| Compound | Space group | Functional | Result | measured |
|---|---|---|---|---|
| C1 Re2 | P63/mmc | vdW-DF3-opt2 | bulk modulus K 414 GPa | bulk modulus = 375 GPa (single crystal, single-crystal XRD under compression) |
| rocksalt vanadium monoxide | - | revPBE | volume 10 Å³/atom | volume = 8.74 Å³/atom (diffraction) |
| sinoite (disilicon dinitride oxide) | - | r2SCANh | bulk modulus K 140 GPa | - |
| chalcopyrite zinc tin phosphide | - | OFR2 | unit cell dimension a 5.626 angstrom; cell parameter along the c axis 11.289 angstrom | a = 5.651, c = 11.302 Å (chalcopyrite, ordered, X-ray diffraction) |